DFT results

- LiCrF3 (space group No. 198): revPBE volume per atom 12 Å³/atom
- LaPd2Ge2 (space group No. 139), at a pressure of 8 GPa: PET-OMat-S (machine-learned potential) volume per atom 19 Å³/atom
- GaAl2As3 (space group No. 156), (0001) plane strained biaxially by +1.5%: DFT-r2SCAN volume per atom 23 Å³/atom
- Cs2Pt3S2Se2 (space group No. 42): DFT-PBEsol volume per atom 28 Å³/atom
- GaAlNSb (space group Pmm2): PET-OMAD-S (machine-learned potential) volume per atom 18 Å³/atom
- Li8HfO6 (space group No. 148), at a pressure of 2.5 GPa: PET-MAD-S 1.6 (machine-learned potential) volume per atom 9 Å³/atom
- Li3LaPBi (space group No. 156): SevenNet-0 (machine-learned potential) volume per atom 21 Å³/atom
- cubic BaFeO3, opposite spins on successive (001) layers: DFT-PBE volume per atom 13 Å³/atom [observed: BaFeO3 (R3m): volume = 13.08 Å³/atom (293 K, diffraction)]
- ZnSnO3 (space group P2/c): DFT-r2SCAN volume per atom 11 Å³/atom
- CaLi2 (space group No. 74): PET-OMat-S (machine-learned potential) volume per atom 28 Å³/atom [observed: CaLi2 (Fd-3m): volume = 28.94 Å³/atom (diffraction)]
- GaIn2N3 (space group Cmcm): GFN1-xTB (tight binding) volume per atom 15 Å³/atom
- AgSb2Au (space group Cmmm): DFT-PBE volume per atom 24 Å³/atom